| formula | symmetry | theory | theoretical E_g [eV] | measured |
|---|---|---|---|---|
| Ag2 Mg1 Sn1 | Fm-3m | r2SCAN meta-GGA | 0.0 | - |
| In2 Na3 Sn1 | P2_1/m | r2SCAN meta-GGA | 0.0 | - |
| As2 Be2 Mg1 | P-3m1 | HSE06 hybrid DFT | 0.9 | - |
| AgCu2PS4 | Pmn21 | r2SCAN meta-GGA | 1.5 | - |
| AuSe2 | P21/m | HSE06 hybrid DFT | 0.3 | - |
| V3GaC | Cmcm | r2SCAN meta-GGA | 0.0 | - |
| pyrochlore Y2Mn2O7 | - | HSE06 hybrid DFT | 2.7 | - |
| Cs3HgI5 | Pbca | HSE06 hybrid DFT | 3.1 | - |
| half-Heusler NbRuSb | F-43m | HSE06 hybrid DFT | 1.0 | - |
| Ba3 Ga1 N3 | P6_3/m | HSE06 hybrid DFT | 1.2 | - |
| cubic double perovskite strontium aluminum tantalate | - | an optimally tuned hybrid with spin-orbit coupling | 6.0 | - |
| ordered Mg0.5Hg0.5S | P-4m2 | HSE06 hybrid DFT | 2.1 | - |
| zinc cyanamide | I-42d | DD-r2SCANH with spin-orbit coupling | 6.1 | band gap = 4.32 eV (indirect gap) |
| Co1 K6 S4 | P6_3mc | r2SCAN meta-GGA | 1.6 | - |
| ordered AlAs0.5P0.5 | P-4m2 | HSE06 hybrid DFT | 1.9 | - |
| Cd1 Mg2 Te3 | Cc | HSE06 with spin-orbit coupling | 2.4 | - |